| Compound | Symmetry | Theory | Volume [A^3/atom] | experiment |
|---|---|---|---|---|
| LiSmCu2P2 | P-3m1, no. 164 | r2SCAN meta-GGA | 15.3 | - |
| AgGaOS | P2_1/c, no. 14 | r2SCAN meta-GGA | 18.3 | - |
| MgCu4Sn | F-43m, no. 216 | r2SCAN meta-GGA | 14.2 | - |
| GdMn2Ge2 | I4/mmm, no. 139 | r2SCAN meta-GGA | 18.4 | - |
| CeAg2In | Fm-3m | r2SCAN meta-GGA | 22.7 | volume 22.45 Å³/atom (diffraction) |
| CaPbO2 | Pmmn | r2SCAN+rVV10 | 18.5 | - |
| clinopyroxene CaZnGe2O6 | C2/c, no. 15 | r2SCAN meta-GGA | 12.0 | volume 12.01 Å³/atom (298 K, diffraction) |
| Cs8Cd7In8CrF48 | P1, no. 1 | r2SCAN meta-GGA | 17.9 | - |
| Pb2TiO4 | Pnma, no. 62 | r2SCAN meta-GGA | 17.8 | - |
| NaNi4As3 | P4/mmm, no. 123 | r2SCAN meta-GGA | 14.8 | - |
| Mg3TeSe2 | Cc | r2SCAN+rVV10 | 28.3 | - |
| witherite (BaCO3) | - | HSE06 hybrid DFT | 15.4 | volume 15.19 Å³/atom (diffraction) |